With MACE-MPA-0 (machine-learned potential), we obtain for Ir a bulk elastic modulus of 447 GPa. Measurements on Ir (Fm-3m) find a bulk modulus of 370 GPa (fcc).
Calculations on delafossite ScCuO2 (R-3m) with PBEsol yield a C33 of 397.4 GPa, a C44 of 19.44 GPa, a Poisson's ratio (Hill) of 0.358, a polycrystalline longitudinal sound velocity of 6.757 km s⁻¹, a transverse acoustic velocity vT in polycrystalline form of 3.179 km s⁻¹ and a Debye temperature from elastic constants of 458.7 K.
Calculations on zinc-blende CdTe (F-43m) (+2.4% uniaxial strain along [110]) with MACE-MPA-0 (machine-learned potential) yield a V/N of 37.1 Å³/atom. As measured, unstrained CdTe (F-43m) has a volume of 34.01 Å³/atom (diffraction).
With HSE06@PBE, we obtain for KO (P6_3/mmc, hexagonal) a calculated band gap of 4.26 eV.